Computed values

According to r²SCAN, CrInPd6 in #123 (under uniaxial strain of +0.5% in the [100] direction) has a magnetic moment per atom of 0.0 μ_B/atom.

At the HISS level, RuW in #221 (keeping the TiRu lattice) shows a magnetic moment per atom of 0.8 μ_B/atom.

At the OFR2 level, Co5Fe in Cmmm (on the lattice of Cu5Fe) shows a magnetic moment per atom of 1.9 μ_B/atom.

According to PBEsol, C2FeLu in #129 has a magnetic moment per atom of 0.2 μ_B/atom.

According to PBEsol, BiCrTe2 in #166 (under 3 GPa) (remark: doubtful: a reported test of magnetic order or of stability may not show what is said of it) has a magnetic moment per atom of 0.0 μ_B/atom.

According to PBEsol+SOC, LaMnRuSi2 in #119 has a magnetic moment per atom of 0.5 μ_B/atom.

According to PBEsol, Al4CoFe3 in #123 has a magnetic moment per atom of 0.2 μ_B/atom.

At the r²SCAN level, CoIrRu4Si2 in #115 (keeping the Fe4IrCoSi2 lattice) shows a magnetic moment per atom of 0.7 μ_B/atom.

At the HSE06+D3(BJ) level, Hf2SSe5V in #8 shows a magnetic moment per atom of 0.2 μ_B/atom.

At the r²SCAN+rVV10 level, Ag3Al6CoNi2 in #6 shows a magnetic moment per atom of 0.1 μ_B/atom.

At the PBEsol+SOC level, Cl6MgMn2 in #12 (remark: not the ground state) shows a magnetic moment per atom of 1.1 μ_B/atom.

According to PBEsol, L21 Co2FeSi (under uniaxial strain of +1.5% in the [111] direction) has a magnetic moment per atom of 1.3 μ_B/atom. In experiments on unstrained Co2FeSi (L2_1 Heusler, Fm-3m), the saturation moment per atom is 1.492 μB (5 K, SQUID magnetometry).

At the PBEsol level, ordered HgMnSe0.5Te1.5 in #156 (keeping the Hg2Zn2SeTe3 lattice) shows a magnetic moment per atom of 1.2 μ_B/atom.

According to AM05, BiFeNa2O4 in #10 has a magnetic moment per atom of 0.0 μ_B/atom.

At the PBEsol level, Co2FeNi in #10 shows a magnetic moment per atom of 1.6 μ_B/atom.

According to r²SCAN, F4MnZn in #1 (remark: not the ground state) has a magnetic moment per atom of 0.8 μ_B/atom.